DFT results

Calculations on a phosphorus atom occupying a magnesium lattice site in Al2MgO4 (space group Cmcm) (25% P) with HSE06 yield a computed widest gap near the Fermi level of 2.513 eV, a computed gap between filled and empty levels of 2.513 eV, a net spin moment of the cell of 1 μB and a largest spin moment on one atom of 0.254 μB.
With MS-PBEl, we obtain for a (311)-oriented slab of Al3Yb (about 8 Å thick, with Ga for the outermost Al) (remark: 4f levels left out) a computed band gap of 0.0 eV.
Calculations on Rh2NiIn3 (space group P-3m1) with PET-OMat-S (machine-learned potential) yield a lowest optical phonon at the zone centre (negative if imaginary) of 28.57 cm⁻¹.
With PBEsol, we obtain for the (101) surface of Ir8Pt (space group I4/mmm) (10.4 Å film) a surface energy of 3.2 J/m².
Calculations on a lithium atom occupying a zinc lattice site in Cu3Zn (space group I4/mmm) (1 in 9) with HSE06 yield a density of states within about 0.4 eV of the Fermi level of 0.228 states/eV per atom.
With r²SCAN+rVV10, we obtain for the AgAsO4Zn (100) surface (space group I-4) (5.0 Å film) an ionization energy of 6.7 eV.
With r²SCAN, we obtain for F5MnRb2 (space group P4/mmm) a lattice constant a of 6.022 Å and a lattice constant c of 4.154 Å. Experiment gives it a = 6.103, c = 4.14 Å (tetragonal, 298 K, X-ray diffraction).
Calculations on Fe substituting for Ge in alpha-quartz GeO2 (space group P3121) (1 in 9) with HSE06 (remark: doubtful: two programs disagree under PBEsol) yield a substitution energy of 2.4 eV.
With HSE06, we obtain for PbSSe3Zn3 (space group Pmm2) a volume of 26 Å³ per atom.
Calculations on Zn substituting for Al in LaAg3Al2 (space group P6/mmm) (1 in 12) with r²SCAN yield a substitution energy of 0.1 eV.
Calculations on the AsCsZn (010) surface (space group C2/m) (6.3 Å film) with HSE06 yield a computed band gap of 1.4 eV.
With rVV10, we obtain for a sheet of CoSe (space group R-3m) (2 layers) a work function of 4.5 eV.
Calculations on C2Nb3 (space group R-3c) with HSE06 yield a density of states within about 0.2 eV of the Fermi level of 0.435 states/eV per atom.
Calculations on C2FeMn5 (space group Pmn2_1) with PBEsol+DMFT yield a largest lasting moment of a d shell in the paramagnet of 0.568 μB, a largest instantaneous moment of a d shell of 2.054 μB and a mass enhancement of the quasiparticles of 1.566.
Calculations on Pt2Au (space group I4/mmm) with r²SCAN+SOC (remark: doubtful: it includes the strain energy of another functional's geometry) yield a formation energy of 0.0 eV per atom.
With HISS+SOC, we obtain for the As4Ga4InN (010) surface (space group Cm) (5.9 Å film) (remark: doubtful: it includes the strain energy of another functional's geometry) a surface energy of 0.6 J/m².
With PBEsol, we obtain for L10 CoNi a density of states within about 0.4 eV of the Fermi level of 1.175 states/eV per atom, a spin polarisation near the Fermi level of -69.98 %, a largest spin moment on one atom of 1.641 μB and an energy of mixing from Ni and Co in the Fm-3m structure of -4.065 meV/atom. In experiments on CoNi (alloy, Fm-3m), the ordered moment is 1.8 μB (for Co, neutron diffuse scattering).
With PBEsol, we obtain for As substituting for P in BaV2P2 (space group I4/mmm) (1 in 10) a substitution energy of 0.5 eV.
Calculations on a neutral iron-site vacancy in Fe2NiPt (space group I4/mmm) (32-atom cell) with r²SCAN yield a density of states within about 0.4 eV of the Fermi level of 0.595 states/eV per atom, a spin polarisation near the Fermi level of -58.05 % and a largest spin moment on one atom of 3.271 μB.
Calculations on CoNiCu3 (space group R3m) with MACE-MPA-0 (machine-learned potential) yield a volume of 11 Å³ per atom.
Calculations on the (11-20) surface of CoCu2 (space group P-6m2) (4.9 Å film) with HSE06 (remark: doubtful: it includes the strain energy of another functional's geometry) yield a surface energy of 1.6 J/m².
Calculations on Nb3TaTi (space group C2/m) with PBEsol yield a density of states within about 0.2 eV of the Fermi level of 1.522 states/eV per atom, a shear modulus (Hill average) of 40.87 GPa, a Young's modulus (Hill average) of 113.6 GPa, a Poisson's ratio (Hill average) of 0.390, a longitudinal speed of sound in a polycrystal of 4.824 km/s and a transverse speed of sound in a polycrystal of 2.050 km/s.
Calculations on a bismuth atom occupying a tellurium lattice site in Ga2S2Te (space group I4_1md) (1 in 8) with LDA (remark: doubtful: it includes the strain energy of another functional's geometry) yield a substitution energy of 1.2 eV.
With optB86b-vdW, we obtain for a (100)-oriented slab of FeNiPt (about 8 Å thick (on the ordered crystal's own axes)) a magnetic moment of 1.3 μB per atom.
With SOGGA, we obtain for BrCl5K2Ti (space group I4mm) a formation energy of -1.8 eV per atom.
Calculations on the Au2CaGaGe (100) surface (space group P4/nmm) (6.4 Å film) with HSE06 yield a work function of 4.0 eV.
Calculations on the (001) surface of Pd3Ag2S (space group P4132) (3.6 Å film) with PBEsol yield a work function of 4.6 eV.
With PBEsol, we obtain for a zinc atom occupying a silver lattice site (site 3 of 4) in Ag7Al (space group Pmmm) (1 in 28) (remark: doubtful) a substitution energy of -0.1 eV.
With PET-OMat-S+D3(BJ) (machine-learned potential), we obtain for the Cu2MgSSe3Si (010) surface (space group Cm) (7.9 Å film) a surface energy of 0.8 J/m².
With LDA, we obtain for a neutral zirconium-on-nickel antisite defect in GaNi4Zr (space group F-43m) (24-atom cell, from the pure elements) (remark: doubtful: it includes the strain energy of another functional's geometry) a formation energy of 0.8 eV.
With HSE06, we obtain for a (001)-oriented slab of Pd8PtSn2 (about 12 Å thick (on the ordered crystal's own axes), with Cu for the outermost Pd) (remark: doubtful) a density of states within about 0.2 eV of the Fermi level of 0.422 states/eV per atom.
With r²SCAN, we obtain for the CoV8 (110) surface (space group I4/mmm) (6.2 Å film) a surface energy of 3.0 J/m².